{"formula": "2H-NbS2", "case": "+1.5% biaxial strain in the (0001) plane", "xc": "PBEsol+DMFT", "largest lasting moment of a d shell in the paramagnet [μB]": 0.269, "largest instantaneous moment of a d shell [μB]": 1.693, "mass enhancement of the quasiparticles": 1.192}
{"formula": "Ga4LiNa3C4", "sg": "No. 187", "xc": "HSE06", "theoretical band gap [eV]": 0.64}
{"formula": "TiTa", "sg": "No. 129", "case": "+3% biaxial strain in the (100) plane", "xc": "SevenNet-l3i5 (machine-learned potential)", "volume [Å³ per atom]": 17.9}
{"formula": "Ga2AlAg3S6", "sg": "No. 157", "case": "P31m order with 67% unlike pairs", "xc": "LDA", "theoretical band gap [eV]": 0.88}
{"formula": "CdPb3Se4", "sg": "No. 38", "xc": "r2SCAN+rVV10", "remark": "doubtful", "extinction coefficient at 589 nm": 1.532}
{"formula": "Ga3Al2P4Sb", "sg": "R3m", "xc": "TASK", "onset of strong absorption (10 per μm) [eV]": 3.090, "reflectance at 589 nm [%]": 26.28, "refractive index at 589 nm": 3.103, "extinction coefficient at 589 nm": 0.020, "refractive index at 193 nm": 1.984, "extinction coefficient at 193 nm": 2.855}
{"formula": "Ni4ZrSb", "sg": "No. 216", "case": "+1.2% biaxial strain in the (001) plane", "xc": "HSE06", "density of states within about 0.2 eV of the Fermi level [states/eV per atom]": 0.124, "spin polarisation near the Fermi level [%]": -6.70, "largest spin moment on one atom [μB]": 0.470}
{"formula": "PdNi8CuSn2", "sg": "P3m1", "xc": "mBEEF", "density of states within about 0.4 eV of the Fermi level [states/eV per atom]": 1.062}
{"formula": "InSb", "sg": "No. 63", "case": "+2% biaxial strain in the (100) plane", "xc": "PET-OMat-S (machine-learned potential)", "volume [Å³ per atom]": 30.5, "lab value": "unstrained InSb (F-43m): volume 33.98 Å³/atom (diffraction)"}
{"formula": "Ir2Pd3RuSi3", "sg": "No. 46", "xc": "HSE06", "theoretical band gap [eV]": 0.00}
{"formula": "In2Lu", "sg": "No. 191", "xc": "PBEsol", "density of states within about 0.2 eV of the Fermi level [states/eV per atom]": 0.392, "mean Fermi velocity [10⁵ m/s]": 6.240}
{"formula": "CrPt12Zn3", "sg": "P4/mmm", "case": "-1% biaxial strain in the (001) plane", "xc": "r2SCAN", "volume [Å³ per atom]": 14.6}
{"formula": "Cs2MnF6", "sg": "P-3m1", "case": "+2% biaxial strain in the (0001) plane", "xc": "PBEsol", "net magnetic moment [μB per atom]": 0.33}
{"formula": "CuCr3", "sg": "No. 65", "xc": "PBEsol", "volume [Å³ per atom]": 11.2}
{"formula": "NiPtBa2Sb2", "sg": "No. 187", "xc": "MACE-MPA-0 (machine-learned potential)", "elastic constant C44 [GPa]": 21.63, "Poisson's ratio (Hill average)": 0.313, "longitudinal speed of sound in a polycrystal [km/s]": 3.291, "transverse speed of sound in a polycrystal [km/s]": 1.717, "elastic Debye temperature [K]": 185.3}
{"formula": "antifluorite Mg2Ge", "sg": "No. 225", "case": "+1% biaxial strain in the (111) plane", "xc": "vdW-DF2", "energy relative to the unstrained cell [meV/atom]": 1.388, "mean in-plane stress, positive in tension [GPa]": 0.989}
{"formula": "CdInTlGeS4", "sg": "No. 23", "xc": "PET-MAD-S 1.6 (machine-learned potential)", "remark": "without LO-TO splitting", "highest zone-center phonon frequency [cm⁻¹]": 372}
{"formula": "In2MgSe4", "sg": "No. 82", "xc": "r2SCAN", "bulk modulus [GPa]": 30}
{"formula": "IrRbS2", "sg": "No. 194", "xc": "HSE06", "theoretical band gap [eV]": 2.26}
{"formula": "TaMoTiC3", "sg": "No. 156", "case": "-3% uniaxial strain along [0001]", "xc": "rSCAN", "density of states within about 0.2 eV of the Fermi level [states/eV per atom]": 0.389}
{"formula": "Al5In2P3As4", "sg": "No. 160", "case": "at 4 GPa", "xc": "HSE06", "theoretical smallest direct gap [eV]": 2.085}
{"formula": "willemite-II Si3N4", "case": "+1.5% biaxial strain in the (001) plane", "xc": "r2SCAN", "energy relative to the unstrained cell [meV/atom]": 5.144, "mean in-plane stress, positive in tension [GPa]": 6.064}
{"formula": "Au3Zr", "sg": "No. 59", "xc": "r2SCAN+SOC", "formation energy [eV per atom]": -0.58}
{"formula": "Be5Fe", "sg": "F-43m", "case": "+3% uniaxial strain along [001]", "xc": "optB88-vdW+SOC", "density of states within about 0.2 eV of the Fermi level [states/eV per atom]": 0.543, "largest spin moment on one atom [μB]": 1.274, "largest orbital moment on one atom, in size [μB]": 0.110}